| Compound | Symmetry | System | Method | Result | experiment |
|---|---|---|---|---|---|
| γ-indium monoselenide | - | freestanding sheet, 2 monolayers | HSE06@PBE | calculated VBM–CBM gap 1.61 eV | InSe (R3m): band gap = 1.47 eV (nanostructure, 5 layers, 300 K, Photoluminescence) |
| GaAl₆As₅Sb₂ | Cm, #8 | As_Sb⁰ center (site 2 of 2), calculated in a cell of 42 atoms | HSE06@PBE | calculated widest band gap in the vicinity of the Fermi level 0.895 eV; calculated gap between the highest occupied and lowest unoccupied levels 0.895 eV | - |
| vacancy-ordered double perovskite cesium tellurium chloride(111) surface | - | thickness t = 18.1 Å | HSE06 | ionisation energy 6.66 eV | - |
| diamond cubic tin(001) surface | - | d_slab = 14.9 Å, hydrogen termination | LDA | density of states N(E) averaged over approximately EF ± 0.2 eV 0.025 states/eV per atom | - |